Ba3Ag2Sb4 (space group C2/m), +3% shear strain between [001] and [010] by HISS+SOC → theoretical VBM–CBM gap 0.00 eV
Ag4AlGa3Se8 (space group C2), on the lattice of Ag4AlGa3S8 by HSE06 (remark: doubtful: the cells may differ in a second way, such as a distortion that only some of them made, so their differences needn't come from the stated change) → theoretical VBM–CBM gap 2.10 eV
F6Li2Pb (space group P321, trigonal) by GW (G0W0@r2SCAN) → theoretical VBM–CBM gap 6.78 eV
ZrTe3 (space group Cmcm), at 4.5 GPa by rev-vdW-DF2 → theoretical VBM–CBM gap 0.00 eV; vs lab value: ZrTe3 (monoclinic, P21/m) at ambient pressure: band gap 0 eV (a metal, no gap)
CrN (space group I4/mmm, tetragonal) by optB86b-vdW → theoretical VBM–CBM gap 0.00 eV
BaCl6Ni (space group R-3m, rhombohedral), 4 GPa by TPSS → theoretical VBM–CBM gap 0.00 eV
Ni4Ta3 (space group I4/mmm, tetragonal), -2% axial strain in the [100] direction by LDA → theoretical VBM–CBM gap 0.00 eV
Ag2CuAl4 (space group R3m), -2% biaxial strain in the (0001) plane by HSE06 → theoretical VBM–CBM gap 0.00 eV
B2Ti3Zr (space group P-1, triclinic), (100) in-plane biaxial strain of +1.5% by HSE06 → theoretical VBM–CBM gap 0.00 eV
Se3TeTi2 (space group P-6m2, hexagonal), -1.2% axial strain in the [0001] direction by HSE06+D3(BJ) → theoretical VBM–CBM gap 0.00 eV
chalcopyrite InLiS2 (space group I-42d, tetragonal) by HSE06 → theoretical VBM–CBM gap 3.31 eV; vs lab value: InLiS2 (orthorhombic wurtzite-type (beta-NaFeO2 type), Pna21): band gap 3.72 eV (single crystal, 80 K, optical absorption edge)
Ga2SeTe (space group P-3m1, trigonal), P-3m1 atomic arrangement with 17% mixed pairs by GW (G0W0@r2SCAN) → theoretical VBM–CBM gap 1.30 eV; vs lab value: GaTe0.5Se0.5 (alloy, monoclinic, C2/m): band gap 1.8 eV (nanostructure, photoluminescence)
Bi2SiN2O2 (space group P-3m1), on the lattice of Bi2CN2O2 by GW (G0W0@r2SCAN) → theoretical VBM–CBM gap 1.23 eV
Cd3HgSSe3 (space group P3m1, trigonal) by LDA → theoretical VBM–CBM gap 0.00 eV
Cu2HgS2Se2Sn (space group P1, triclinic) by optB86b-vdW+U → theoretical VBM–CBM gap 0.00 eV
D019 AlTi3, (11-20) in-plane biaxial strain of -0.5% by HSE06 → theoretical VBM–CBM gap 0.00 eV; vs lab value: unstrained AlTi3 (P63/mmc): band gap 0 eV (metallic, no gap)